DFT results

Formula  Space group  System  Method  Result  experiment
cubic Ta2Ti  Fd-3m  -  PBEsol  volume 18.4 Å³/atom  -
PbHfN2  P4/nmm  -  PBEsol  hole mass (harmonic mean over directions) 0.226 m_e  -
GeCrTe3  -  sheet, +2% biaxial strain in its plane  MACE-MPA-0 (machine-learned potential)  energy relative to the unstrained cell 6.641 meV/atom; mean in-plane stress, positive in tension 1.219 N/m  -
hexagonal close-packed Cu  -  -  GFN1-xTB (tight binding)  volume 14.0 Å³/atom  Cu (Fm-3m): volume = 11.81 Å³/atom (diffraction)
wurtzite MgO  P63mc  -3% biaxial strain parallel to (11-20)  MACE-MPA-0 (machine-learned potential)  volume 11.8 Å³/atom  unstrained MgO (Fm-3m): volume = 9.34 Å³/atom (diffraction)
ice VIII (H2O)  I41/amd  +1% biaxial strain in the (001) plane  revPBE+D3  calculated band gap 5.73 eV  unstrained H2O (ice, P63/mmc): optical gap = 7.4 eV (ultraviolet absorption edge)
orthorhombic Sn3HfO8  C222  (001) in-plane biaxial strain of -2.25%, no out-of-plane cell relaxation  r2SCAN  energy relative to the unstrained cell 17.57 meV/atom; mean in-plane stress, positive in tension -8.992 GPa  -
monoclinic Al3InO6  Cm  -  PBEsol  hole mass (harmonic mean over directions) 5.491 m_e  -